DFT results

[hybrid DFT (HSE06)] MgGa₂Se₂S₂ (space group #5), lattice parameters set to MgAl₂Se₂S₂ values: computed electronic band gap = 2.70 eV
[N12] La₂Y₃PdPt (space group #2), +1.5% (001) biaxial strain, out-of-plane dimension fixed: computed electronic band gap = 0.00 eV
[r2SCAN-L] WMnFeGa (space group #93), under 10 GPa: computed electronic band gap = 0.00 eV
[DFT (r2SCAN)] orthorhombic GeS (space group #62): computed electronic band gap = 1.28 eV; vs measured: band gap = 1.59 eV (single crystal, room-temperature absorption)
[PBE0] LaScAl₂O₆ (space group #164), +1.5% strain along the [112̄0] axis, no transverse cell relaxation: computed electronic band gap = 5.82 eV
[HSE06+D3] CaAgTeBr (space group #166): computed electronic band gap = 2.59 eV
[hybrid DFT (HSE06)] InAl₃SbAs₃ (space group #156), +1% equibiaxial strain in (0001): computed electronic band gap = 1.11 eV
[GW (G0W0 from r2SCAN)] MgCd₄S₂Se₃ (space group #160): computed electronic band gap = 1.91 eV
[DFT (PBEsol)] Ca₅In₄Al (space group #123): computed electronic band gap = 0.00 eV
[HSEsol] TlAlPo2 (space group I4/mcm), +1.5% biaxial strain in the (001) plane: computed electronic band gap = 0.66 eV
[WC] Pb₄MgSeTe₄ (space group #139): computed electronic band gap = 0.90 eV
[r2SCAN+rVV10] Pt₆Cu₂Zn (space group #69), lattice parameters set to Au₆Cu₂Zn values: computed electronic band gap = 0.00 eV
[DFT (PBEsol)] NaCdI3 (space group R-3), +1% biaxial strain in the (0001) plane: computed electronic band gap = 2.28 eV
[DD-PBE0] C₆H₆N₂OS₂ (space group #4), under 2 GPa: computed electronic band gap = 3.41 eV
[HSE03] LaAlRu₂O₆ (space group #146), lattice parameters set to LaScRu₂O₆ values: computed electronic band gap = 0.00 eV
[hybrid DFT (HSE06)] Ti3NbSe8 (space group P-3m1): computed electronic band gap = 0.00 eV
[hybrid DFT (HSE06)] Mg₂Pb₅S₅Se₂ (space group #8), -3% strain along the [010] axis, no transverse cell relaxation: computed electronic band gap = 0.82 eV
[DFT (r2SCAN)] PtPdSi2 (space group Pmc21): computed electronic band gap = 0.00 eV
[SCAN] Ba₂AsVN₄ (space group #99), lattice parameters set to Ba₂PVN₄ values: computed electronic band gap = 0.00 eV
[hybrid DFT (HSE06)] Al₃BAs₃Sb (space group #38), -3% strain along the [001] axis, no transverse cell relaxation: computed electronic band gap = 1.40 eV
[PBEsol+DMFT] Ni₃Ag₂In (space group #5), under 20 GPa: computed electronic band gap = 0.00 eV
[hybrid DFT (HSE06)] CdAuF₅ (space group #2), -2.25% (001) biaxial strain, out-of-plane dimension fixed: computed electronic band gap = 4.23 eV
[optB86b-vdW] Sc₃Cu₂Si₄ (space group #12): computed electronic band gap = 0.00 eV
[HSE12] CoPd₇ (space group #225): computed electronic band gap = 0.00 eV
[PBEsol+DMFT] Ti₂TaV₃C₄ (space group #164), under 8 GPa: computed electronic band gap = 0.00 eV
[PBEsol+D3] 10H-ZnS (space group P63mc): computed electronic band gap = 2.22 eV; vs measured: ZnS (sphalerite, F-43m): band gap = 3.8 eV (p-type)
[DFT (PBEsol)] Nb4W5 (space group I4/mmm), +2.4% uniaxial strain along [110]: computed electronic band gap = 0.00 eV
[hybrid DFT (HSE06)] Mg4ZnSeTe4 (space group Cm), +2.25% biaxial strain in the (001) plane: computed electronic band gap = 2.76 eV
[DFT (r2SCAN)] ScBr₂I (space group #12), -2.4% equibiaxial strain in (001): computed electronic band gap = 2.76 eV
[DFT (r2SCAN)] Y9In3O2 (space group P-3m1), +5.4% shear strain between [11-20] and [1-100]: computed electronic band gap = 0.00 eV
[hybrid DFT (HSE06)] CdNb2O6 (space group Pbcn): computed electronic band gap = 5.19 eV
[DFT (r2SCAN)] RuCo₂CuAl₄ (space group #166): computed electronic band gap = 0.00 eV